First-principles data

[DFT (LDA)] hexagonal WC (P-6m2): bulk modulus B = 425 GPa; vs measured: bulk modulus 439 GPa (hexagonal)
[RPBE] RuO2 (Pa-3): bulk modulus B = 260 GPa; vs measured: bulk modulus 399 GPa (cubic Pa-3)
[HSE06+D3, Reuss's bound, as under hydrostatic pressure] paraelectric SbSI (Pnma): bulk modulus B = 24 GPa
[PBEsol, Reuss's bound at 300 K, on the crystal relaxed again in that] LaRu4P12 (Im-3): bulk modulus B = 173 GPa; vs measured: bulk modulus 172 GPa (filled skutterudite)
[AM05, Reuss's bound, as under hydrostatic pressure] CoCO3 (R-3c): bulk modulus B = 125 GPa; vs measured: bulk modulus 125 GPa
[r²SCAN0] tetragonal MoSi2: bulk modulus B = 241 GPa; vs measured: bulk modulus 188.7 GPa (tetragonal, 298 K, sample density 5.966 g/cm3, about 95% dense)
[PET-MAD, Reuss's bound at 300 K, on a structure that the potential relaxed and DFT didn't] zinc-blende AlP (F-43m): bulk modulus B = 78 GPa; vs measured: bulk modulus 95 GPa
[DFT (LDA)] eta-Ti4Ni2O: bulk modulus B = 206 GPa
[optB86b-vdW] CeSn3 (Pm-3m): bulk modulus B = 63 GPa; vs measured: bulk modulus 54.3 GPa (Cu3Au type)
[DFT-HSE06] Nb2AlC MAX phase (P63/mmc): bulk modulus B = 184 GPa; vs measured: bulk modulus 208 GPa (powder, synchrotron X-ray diffraction in diamond-anvil cell)
[r²SCAN0] Li2GeO3 (Cmc21): bulk modulus B = 79 GPa
[revPBE] antifluorite Na2S: bulk modulus B = 25 GPa; vs measured: bulk modulus 49.4 GPa (antifluorite, isothermal, literature value used as model input)